Calculations on tetragonal ordered GaSb₀.₅As₀.₂₅P₀.₂₅ (P4̄2m, tetragonal) with PET-MAD-S 1.6 (machine-learned potential) yield a lowest ω_opt(Γ) (< 0 if imaginary) of 65.70 1/cm.
With GGA-PBE, we obtain for rhombohedral Na₂BiSbO₆ (R3, rhombohedral) (remark: doubtful) a directional harmonic mean hole mass ⟨1/mh*⟩⁻¹ of 4.871 m₀.
Calculations on a sheet of ReNbS2Te2 (+1.2% biaxial strain in its plane) with GGA-PBE (remark: doubtful) yield an E_vac − E_VBM of 4.3 eV.
Calculations on tetragonal dizirconium silicide (I4/mcm, tetragonal) (+4.5% biaxial strain in the (001) plane) with GGA-PBEsol yield an atomic volume of 20 Å³/atom. As measured, unstrained Zr2Si (I4/mcm) has a volume of 19.39 Å³/atom (diffraction).